Simulation summary

| Crystal | Space group | Case | Theory | Remark | Result | expt. |
|---|---|---|---|---|---|---|
| rhombohedral KScIn2Br6 | R3 | at a pressure of 3 GPa | evGW@r2SCAN | - | calculated minimum direct band gap 5.011 eV | - |
| tetragonal FeRhAl2 | P4/mmm | with the lattice vectors of FeCoAl2 | DFT-PBEsol | - | average DOS within approximately ±0.2 eV of the Fermi level 0.641 states/eV per atom; mean carrier speed at the Fermi energy 3.393 10⁵ m/s; spin polarization near the Fermi level -38.71 %; Hill-averaged shear modulus GH 151.8 GPa; aggregate Young's modulus Y (VRH) 385.4 GPa; elastic tensor component C11 438.2 GPa | - |
| tetragonal LaMnSi | P4/nmm | - | DFT-PBEsol | - | ΔHf -0.5 eV/atom | - |
| orthorhombic MnFe | Cmmm | +2.4% isotropic strain within the (010) plane | DFT-PBEsol | doubtful | magnetization M 0.0 μB per atom | - |
| monoclinic Pd5AuC2 | C2 | - | MACE-MPA-0 (machine-learned potential) | - | frequency of the lowest Γ-point optical mode (negative values denote imaginary frequencies) 51.56 1/cm | - |
| Ti2V3Rh | R-3m | - | DFT-PBEsol | - | incompressibility 188 GPa | - |
| ScInS2 | P63/mmc | -0.5% biaxial strain in the (10-10) plane | DD-r2SCANH+SOC | - | calculated minimum direct band gap 2.233 eV | - |
| monoclinic Fe2Co3Al | C2/m | - | PET-OMat-S (machine-learned potential) | - | average volume per atom 12 Å^3/atom | - |
| tetragonal Ca2AsH | P4/nmm | - | DFT-r2SCAN | - | elastic tensor component C13 17.90 GPa; elastic tensor component C33 145.0 GPa; elastic tensor component C44 31.43 GPa; ν_VRH 0.204; polycrystalline P-wave velocity 5.622 km/s; transverse wave speed cT in a polycrystalline solid 3.426 km/s | - |
| trigonal ScInSi2 | P-3m1 | - | N12 | - | average DOS within approximately ±0.2 eV of the Fermi level 0.385 states/eV per atom | - |
| Ni4BPb | P4/mmm | - | DFT-HSE06 | without LO-TO splitting | highest optical phonon frequency at Γ 489 1/cm | - |
| NaNbS2 | P-6m2 | - | vdW-DF-cx | - | average volume per atom 18 Å^3/atom | NaNbS2 (P63/mmc): volume 17.81 Å³/atom (diffraction) |